First-principles data

Compound	Space group	System	Method	Remark	Result	experiment
Ce$_{2}$Cu$_{2}$O$_{2}$TeS	Imma, No. 74	-	SOGGA	-	volume 17 Å³ per atom	-
CdHgZn4Te6	P3m1	-	Stillinger-Weber (force field)	-	volume 30 Å³ per atom	-
Cd$_{3}$ZnS$_{3}$Se	P4/mmm, No. 123	-	DFT-LDA	-	volume 19 Å³ per atom	-
Nb2MoAu2	I4/mmm	-	HSE06 hybrid DFT	-	volume 17 Å³ per atom	-
Ba$_{2}$Ir$_{2}$Al$_{7}$Ga	P2/m, No. 10	-	MACE-MPA-0 (machine-learned potential)	-	volume 22 Å³ per atom	-
BaAuRhP2	I-4m2	-	DFT (PBEsol)	-	lowest optical phonon at the zone centre (negative if imaginary) 54.31 cm⁻¹	-
CsYS$_{2}$	R$\bar{3}$m, No. 166	-	LAK	-	hole mass (harmonic mean over directions) 0.674 m_e	-
ordered PbSe$_{0.5}$Te$_{0.5}$	P3m1, No. 156	-	SG4	-	calculated smallest direct gap 0.821 eV	PbSe0.5Te0.5 (alloy, Fm-3m): band gap 0.3 eV (300 K, optical gap)
Ni$_{3}$AgIn$_{4}$	Im$\bar{3}$m, No. 229	-	r2SCAN meta-GGA	-	volume 16 Å³ per atom	-
RbNaRhF$_{6}$	P312, No. 149	-	HSE06 hybrid DFT	-	elastic constant C11 -100.3 GPa; elastic constant C12 158.0 GPa; elastic constant C13 14.85 GPa; elastic constant C33 27.72 GPa; elastic constant C44 12.35 GPa; largest spin moment on one atom 0.696 μB	-
Ti$_{2}$AuAg	Pmma, No. 51	-	PET-OMAD-S (machine-learned potential)	without LO-TO splitting	highest zone-center phonon 285 cm⁻¹	-
Cd$_{3}$MgS$_{3}$Se	Amm2, No. 38	-	MACE-MPA-0+D3(BJ) (machine-learned potential)	-	volume 25 Å³ per atom	-
rock-salt mercury(II) selenide	-	started as rocksalt	optB88-vdW	-	volume 25 Å³ per atom	HgSe (F-43m): volume 28.07 Å³/atom (diffraction)
GeH$_{3}$BCl$_{5}$PSi	P2$_{1}$/m, No. 11	at 1 GPa	rVV10	-	electron effective mass 1.82 electron masses	-
ZrPtS$_{4}$	P2/m, No. 10	+1% uniaxial strain along [001]	rVV10	-	energy relative to the unstrained cell 0.527 meV/atom; uniaxial stress, positive in tension 0.799 GPa	-
K5CuAs2	R-3m	-	DFT-LDA	doubtful: it includes the strain energy of another functional's geometry	formation energy -0.4 eV per atom	-